1. tetragonal LiTi2Rh4In (P4/mmm): r²SCAN volume per atom 14.4 A^3/atom
2. orthorhombic YAuGa (Pnma): GGA-PBE volume per atom 20.9 A^3/atom
3. BaMg2Cu4Ge2 (P4/mmm): GGA-PBEsol volume per atom 17.6 A^3/atom
4. beta-Ag3VO4: r²SCAN volume per atom 15.2 A^3/atom [observed: Ag3VO4 (C2/c): volume 14.55 Å³/atom (153 K, diffraction)]
5. trigonal Ti2PH2 (P-3m1): r²SCAN volume per atom 10.6 A^3/atom
6. tetragonal Cu4HfS4 (I-42m): r2SCAN+rVV10 volume per atom 17.9 A^3/atom
7. rhombohedral AgSc2O4H (R-3m): r2SCAN+rVV10 volume per atom 11.8 A^3/atom
8. Co2ReN3 (P4/mmm): r²SCAN volume per atom 9.8 A^3/atom
9. monoclinic Sn2(SO4)F2 (P2): r2SCAN+rVV10 volume per atom 15.1 A^3/atom
10. FeN4 (P-1): r²SCAN volume per atom 7.5 A^3/atom
11. orthorhombic SrCu2 (Imma): r²SCAN volume per atom 20.7 A^3/atom
12. tetragonal RbLuF4 (P4/mbm): r²SCAN volume per atom 19.0 A^3/atom
13. Li2B4O7 (P-1): r2SCAN+rVV10 volume per atom 10.0 A^3/atom [observed: Li2B4O7 (I41cd): volume 8.89 Å³/atom (diffraction)]
14. Cs2NaCoF6 (P-3m1): r2SCAN+U volume per atom 18.9 A^3/atom
15. cubic Rb2CeBr6 (Fm-3m): r2SCAN+rVV10 volume per atom 35.3 A^3/atom
16. tetragonal Sr(PF6)Cl (P4/nmm): r²SCAN volume per atom 14.6 A^3/atom
17. hexagonal LiPbAs (P63mc): r²SCAN volume per atom 29.9 A^3/atom
18. CsHg2Bi2 (I4/mmm): r²SCAN volume per atom 36.1 A^3/atom
19. tetragonal Li2CdSiTe4 (P-42m): HSE volume per atom 30.8 A^3/atom
20. InTeCl (Pm): optB86b-vdW volume per atom 33.0 A^3/atom
21. tetragonal NdLuO2Br2 (P4mm): r2SCAN+rVV10 volume per atom 20.3 A^3/atom
22. Ba2SrHg2 (I4/mmm): r2SCAN+rVV10 volume per atom 38.5 A^3/atom
23. orthorhombic NaCa2Cu3Sb3 (Pmmn): r²SCAN volume per atom 22.6 A^3/atom
24. hexagonal Zr3SnN (P63/mmc): GGA-PBE volume per atom 18.7 A^3/atom